DFT results

## nickel dibromide (R-3m, rhombohedral), +0.8% biaxial strain in the (0001) plane
vdW-DF-C09 results
net spin moment: 0.67 μ_B/atom

## FeNi (R-3m, rhombohedral)
PET-OMat-S (machine-learned potential) results
volume per atom: 11.2 Å^3/atom
experiment: FeNi (P4/mmm): volume = 11.49 Å³/atom (diffraction)

## spinel CdGa2O4 (Fd-3m)
PBEsol results
calculated lowest direct bandgap: 1.556 eV
experiment: band gap = 3.5 eV (powder, diffuse reflectance)

## GeSi2C2Sn (Cm)
PET-OMAD-S (machine-learned potential) results
volume per atom: 15.0 Å^3/atom

## CrN₂Ta (P4/mmm, tetragonal)
SevenNet-0 (machine-learned potential) results
remark: without LO-TO splitting
top zone-centre optical mode: 450 cm^-1

## NaLiTa2O6 (R3)
SevenNet-l3i5 (machine-learned potential) results
lowest zone-center optical phonon frequency (negative if imaginary): 116.3 cm^-1

## MgO (Fm-3m)
LDA results
average ε∞: 3.189
n_avg (long-wavelength limit, mean over directions): 1.786
birefringence Δn (ne − no): 0.000
experiment: electronic permittivity = 2.95 (NaCl type, infrared reflectivity oscillator fit), refractive index = 1.736 (visible spectrum)

## antiperovskite NSbSr₃
PBEsol results
remark: without LO-TO splitting
top zone-centre optical mode: 237 cm^-1

## Mo₂N₃W (C2/m, monoclinic), -1.2% uniaxial strain along [001]
SevenNet-0 (machine-learned potential) results
volume per atom: 10.2 Å^3/atom

## C₂N₃Nb₅ (R-3m, rhombohedral)
PBEsol results
formation energy from the elements: -1.00 eV per atom

## C₅Ta₄Zr (R-3m, rhombohedral)
PBEsol results
formation energy from the elements: -0.75 eV per atom

## PBr3 (P63), +0.5% biaxial strain in the (0001) plane
r2SCAN+D3(BJ) results
volume per atom: 33.5 Å^3/atom

## K₂O₆WZr (P4/mmm, tetragonal)
PET-OMat-S (machine-learned potential) results
remark: without LO-TO splitting
top zone-centre optical mode: 778 cm^-1

## LiNiO₄Sb (Imma, orthorhombic)
r²SCAN results
net spin moment: 0.00 μ_B/atom

## ordered SrHf₀.₅Zr₀.₅O₃ (Fm-3m, cubic)
SCAN results
volume per atom: 14.0 Å^3/atom

## germanium-III
GFN1-xTB (tight binding) results
volume per atom: 22.4 Å^3/atom
experiment: volume = 20.45 Å³/atom (diffraction)